Compound, Symmetry, System, measured, Functional, Remark, Result
Na2H8AsPO10, Pm, at 6 GPa, -, LAK, doubtful: the cell isn't fully relaxed, effective mass of electrons 0.60 mₑ
ScAlO3, I4/mcm, -, -, DFT-PBE, -, computed energy band gap 2.81 eV
ordered AlAs0.5Sb0.5, R3m, -, -, DFT-r2SCAN, -, formation energy from the elements -0.40 eV/atom
La4Al3FeO12, Im-3m, +1.2% biaxial strain in the (001) plane, -, HSEsol, -, net magnetic moment μ 0.05 μ_B/atom
ScVMnCo, P4mm, -, -, PET-OMat-S (machine-learned potential), -, volume 13.5 Å^3/atom
CdNiCl4, C2/m, -1.2% uniaxial strain along [010], -, rVV10, -, unit-cell edge length a 11.61 Å; length of lattice vector b 3.626 Å; lattice parameter c 6.513 Å; density 3.864 g cm⁻³; average nearest-neighbor distance 2.480 Å; min. Cl–1NN distance 2.444 Å
Hf3N4, I-43d, -, "Hf3N4 (cubic Th3P4 type, I-43d): band gap 1.8 eV (nearly direct; spectroscopy combined with theory, soft X-ray spectroscopy)", DFT-r2SCAN, -, computed energy band gap 2.24 eV
ordered GeS0.5Se0.5, R-3m, -, -, DFT (LDA), -, formation energy from the elements -0.27 eV/atom
OsSe2, Pa-3, -, -, BLYP, doubtful, mean density of states in a window of roughly ±0.4 eV centred on E_F 0.134 states/eV per atom
NbHfSi2, Pmmn, -, -, DFT-PBEsol, -, volume 16.4 Å^3/atom
TiTaC2, P4/mmm, -, -, DFT-r2SCAN, -, mean density of states in a window of roughly ±0.2 eV centred on E_F 0.283 states/eV per atom; mean magnitude of the group velocity on the Fermi surface 7.342 10⁵ m/s; arithmetic mean of the Voigt and Reuss shear moduli 220.0 GPa; Young's modulus E in the Hill approximation 531.6 GPa; elastic tensor component C11 594.5 GPa; elastic tensor component C12 177.2 GPa
Se, Pbam, -, Se (P21/c): volume 30.13 Å³/atom (diffraction), PBE+D3(BJ), -, volume 22.1 Å^3/atom
ordered Na0.5Li0.5S, P3m1, -, -, DFT-PBEsol, -, volume 19.1 Å^3/atom
Ti2PdCu, Pmm2, -, -, DFT-PBE, -, mean density of states in a window of roughly ±0.2 eV centred on E_F 1.075 states/eV per atom; mean magnitude of the group velocity on the Fermi surface 2.482 10⁵ m/s
Al3As2Sb, I-4m2, -1% biaxial strain in the (001) plane, -, DFT (LDA), -, volume 24.0 Å^3/atom
Ti6GaSb, P-6m2, at 5 GPa, -, DFT-r2SCAN, -, (V − V_0)/V_0 -3.530 %
GeSn5N8, F-43m, -, -, DFT-r2SCAN, doubtful, direction-averaged hole mass m_h (harmonic mean) 0.763 mₑ
CuSbS2, Pnma, -, -, DFT-PBEsol, -, distance from sulfur to the furthest atom in its first coordination sphere 2.481 Å
Mg5HgO6, C2/m, -, -, DFT-PBE, doubtful, direction-averaged hole mass m_h (harmonic mean) 2.515 mₑ
ordered Mg0.5Zn0.5O, Cmmm, +1.6% biaxial strain in the (001) plane, -, vdW-DF-cx+U, -, volume 12.3 Å^3/atom
Ga3N2Sb, P3m1, "+2.25% biaxial strain in the (0001) plane, other dimensions held", -, DFT (LDA), "doubtful: the k-mesh, or the interpolation on it, may be too coarse", mean density of states in a window of roughly ±0.2 eV centred on E_F 0.186 states/eV per atom
Ru3SiGe4, P3m1, -1.5% biaxial strain in the (0001) plane, -, DFT-PBEsol, -, mean density of states in a window of roughly ±0.2 eV centred on E_F 0.707 states/eV per atom; ΔE vs. the undeformed cell 3.929 meV/atom; direction-averaged in-plane stress σ_ip (positive for tension) -2.307 GPa
TiTa, R-3m, -, -, WC, doubtful: it includes the strain energy of another functional's geometry, structural energy difference relative to the P-6m2 form -4.89 meV/atom
AgCrS2, R3m, -1% biaxial strain in the (0001) plane, -, DFT-PBEsol, -, wavenumber of the lowest-lying optical phonon at the Brillouin zone centre (negative if imaginary) 43.09 cm⁻¹